Calculated properties

## ordered TiTa$_{0.5}$Nb$_{0.5}$O$_4$ [No. 12]
DFT (PBE) results
ρ: 6.035 g/cm³
mean distance to the closest neighbouring atom: 2.011 Å
a: 9.534 Å
cell parameter along the b axis: 6.028 Å
lattice parameter c: 4.766 Å
conventional unit-cell parameter β: 91.14 deg

## PtZr [No. 221]
DFT (PBE) results
ρ: 12.63 g/cm³
mean distance to the closest neighbouring atom: 2.902 Å
a: 3.351 Å
mean bond length between the Pt site and its 8 nearest neighbours: 2.902 Å
experiment: a = 3.31 Å

## SrEuMg$_4$Sb$_4$ [No. 10]
DFT (PBEsol) results
ρ: 4.716 g/cm³
mean distance to the closest neighbouring atom: 2.940 Å
a: 7.630 Å
cell parameter along the b axis: 4.694 Å
lattice parameter c: 8.099 Å
conventional unit-cell parameter β: 90.07 deg

## La$_2$CoAlO$_6$ [No. 123]
DFT (PBE) results
ρ: 6.830 g/cm³
mean distance to the closest neighbouring atom: 2.065 Å
a: 3.824 Å
lattice parameter c: 7.643 Å
mean bond length between the Co site and its 6 nearest neighbours: 1.913 Å

## TaSi$_3$C$_2$Ge$_2$ [No. 8]
DFT (PBE) results
ρ: 6.140 g/cm³
mean distance to the closest neighbouring atom: 2.056 Å
a: 15.99 Å
cell parameter along the b axis: 3.001 Å
lattice parameter c: 5.163 Å
conventional unit-cell parameter β: 108.5 deg

## Ga2PAs [F-43m]
DFT-LDA results
ρ: 4.908 g/cm³
mean distance to the closest neighbouring atom: 2.362 Å
a: 10.99 Å

## LaCa [P4/mmm]
DFT (PBEsol) results
ρ: 4.005 g/cm³
mean distance to the closest neighbouring atom: 3.613 Å
a: 3.613 Å
lattice parameter c: 5.683 Å
mean bond length between the La site and its 12 nearest neighbours: 3.752 Å

## RuIr [No. 164]
DFT (PBE) results
ρ: 17.20 g/cm³
mean distance to the closest neighbouring atom: 2.655 Å
a: 2.738 Å
lattice parameter c: 8.722 Å
mean bond length between the Ir site and its 12 nearest neighbours: 2.735 Å

## silver metaphosphate (AgPO$_3$) [No. 160]
r2SCAN meta-GGA results
ρ: 4.520 g/cm³
mean distance to the closest neighbouring atom: 1.679 Å
a: 5.496 Å
mean bond length between the P site and its 3 nearest neighbours: 1.481 Å

## PbSc$_2$ZrO$_6$ [No. 14]
DFT (PBEsol) results
ρ: 5.500 g/cm³
mean distance to the closest neighbouring atom: 2.022 Å
a: 10.38 Å
cell parameter along the b axis: 5.156 Å
lattice parameter c: 5.509 Å
conventional unit-cell parameter β: 97.41 deg

## MoSeTe [P-6m2], P-6m2 order with 7% unlike pairs
PBE+D3(BJ) results
ρ: 7.669 g/cm³
mean distance to the closest neighbouring atom: 2.611 Å
a: 3.385 Å
lattice parameter c: 26.41 Å

## Mn$_3$GeC [No. 221]
DFT (PBEsol) results
ρ: 7.886 g/cm³
mean distance to the closest neighbouring atom: 2.028 Å
a: 3.745 Å
mean bond length between the Ge site and its 12 nearest neighbours: 2.648 Å

## TiZn$_2$ [No. 194]
DFT (PBE) results
remark: doubtful
ρ: 6.502 g/cm³

## MgTe$_3$ [No. 113]
DFT (PBEsol) results
ρ: 5.158 g/cm³
mean distance to the closest neighbouring atom: 2.857 Å
a: 7.773 Å
lattice parameter c: 4.339 Å
mean bond length between the Mg site and its 14 nearest neighbours: 3.943 Å

## AgCd [No. 221]
DFT (PBEsol) results
ρ: 10.06 g/cm³
mean distance to the closest neighbouring atom: 2.869 Å
a: 3.313 Å
mean bond length between the Ag site and its 8 nearest neighbours: 2.869 Å
experiment: a = 3.33 Å (β', CsCl type, 298 K)

## TiZr$_2$S$_3$Se$_3$ [No. 156]
rev-vdW-DF2 results
ρ: 4.600 g/cm³
mean distance to the closest neighbouring atom: 2.563 Å
a: 3.634 Å
lattice parameter c: 17.78 Å
mean bond length between the Zr site and its 6 nearest neighbours: 2.617 Å

## Hf$_3$W$_5$N$_8$ [No. 25]
DFT (PBEsol) results
ρ: 15.61 g/cm³
mean distance to the closest neighbouring atom: 2.157 Å
a: 2.943 Å
cell parameter along the b axis: 11.14 Å
lattice parameter c: 5.084 Å
mean bond length between the W site and its 6 nearest neighbours: 2.163 Å

## InS [P63/mmc], started as NiAs type
PBE+D3(BJ) results
ρ: 5.533 g/cm³
mean distance to the closest neighbouring atom: 2.813 Å
a: 3.807 Å
lattice parameter c: 7.024 Å
closest interatomic contact involving indium: 2.813 Å
experiment: InS (Pnnm): density = 5.18 g/cm³

## Li4Mg2SiGeO8 [Pm]
DFT (PBEsol) results
ρ: 3.024 g/cm³
mean distance to the closest neighbouring atom: 1.797 Å
a: 4.942 Å
cell parameter along the b axis: 6.239 Å
lattice parameter c: 5.433 Å
conventional unit-cell parameter β: 90.08 deg

## CdCoF4 [Cmmm], spins alternating (110) planes
DFT (PBEsol) results
ρ: 5.152 g/cm³
mean distance to the closest neighbouring atom: 2.050 Å

## CdAl [No. 227]
DFT (PBEsol) results
ρ: 5.855 g/cm³
mean distance to the closest neighbouring atom: 2.950 Å
a: 6.813 Å
mean bond length between the Cd site and its 8 nearest neighbours: 2.950 Å

## ruthenium (Ru) [No. 225]
DFT-LDA results
ρ: 12.84 g/cm³
mean distance to the closest neighbouring atom: 2.644 Å
a: 3.740 Å
mean bond length between the Ru site and its 12 nearest neighbours: 2.644 Å
experiment: Ru (phase not stated): density = 12.45 g/cm³ (one of several solid forms)

## platinum (Pt)
r2SCAN meta-GGA results
ρ: 21.18 g/cm³
mean distance to the closest neighbouring atom: 2.786 Å
a: 3.940 Å
mean bond length between the Pt site and its 12 nearest neighbours: 2.786 Å
experiment: density = 21.5 g/cm³ (fc cubic, 293 K), a = 3.923 Å (fcc, 298 K, X-ray diffraction)

## Ba$_2$CaMoO$_6$ [No. 87]
DFT (PBEsol) results
ρ: 5.809 g/cm³
mean distance to the closest neighbouring atom: 2.122 Å
a: 5.870 Å
lattice parameter c: 8.409 Å
mean bond length between the Mo site and its 6 nearest neighbours: 1.922 Å
experiment: a = 5.901, c = 8.393 Å (tetragonal tilted double perovskite (a0a0c-), 10 K, TOF neutron powder diffraction)